Calculated properties

According to PET-OMAD-S (machine-learned potential), WSi5C6 (P3m1) has a polycrystalline shear modulus in the Voigt-Reuss-Hill approximation of 120.8 GPa, a polycrystalline Young's modulus (Hill) of 305.9 GPa, an elastic modulus C$_{11}$ of 408.5 GPa, an elastic modulus C$_{12}$ of 120.0 GPa, an elastic modulus C$_{13}$ of 105.1 GPa and an elastic modulus C$_{33}$ of 487.8 GPa.
At the WC level, delafossite AgInO$_{2}$ (R$\bar{3}$m, rhombohedral) (-3% uniaxial strain along [11-20]) shows a volume per atom of 14.7 Å³/atom. Experimentally, unstrained AgInO2 (R-3m) has a volume of 14.63 Å³/atom (diffraction).
At the r2SCAN level, AlBNP (Pmm2, orthorhombic) (-1% biaxial strain in the (010) plane) shows a unit-cell edge length a of 2.769 Å, a unit cell dimension b of 3.374 Å, a cell parameter along the c axis of 4.723 Å, a ρ$_{calc}$ of 3.114 g/cm^3, a mean nearest-neighbour (NN) spacing of 1.790 Å and a min. Al–1NN distance of 1.907 Å.
According to PBEsol, Zn$_{3}$Al$_{2}$Te$_{6}$ (R3, rhombohedral) has an elastic modulus C$_{13}$ of 17.38 GPa, an elastic modulus C$_{33}$ of 84.10 GPa, an elastic modulus C$_{44}$ of 17.42 GPa, a polycrystalline Poisson's ratio ν (Hill average) of 0.263, a polycrystalline longitudinal elastic wave velocity v$_{l}$ of 3.471 km/s and a transverse elastic wave velocity in the polycrystal of 1.967 km/s.
At the r2SCAN+D4 level, Ba2Se3 (Cmc21) shows a volume per atom of 33.0 Å³/atom.
According to LDA, VRh$_{3}$ (Pm$\bar{3}$m, cubic) (+1.2% uniaxial strain along [001]) has a lowest zone-center optical phonon frequency (negative if imaginary) of 134.5 cm⁻¹.
At the PBEsol level, PbSnSSe (P2/m, monoclinic) (+0.8% biaxial strain in the (010) plane) (remark: without LO-TO splitting) shows a highest optical phonon frequency at Γ of 203 cm⁻¹.
At the r2SCAN level, ordered Cd$_{0.8}$Zn$_{0.2}$Se$_{0.2}$Te$_{0.8}$ (I$\bar{4}$m2, tetragonal) shows a volume per atom of 32.5 Å³/atom.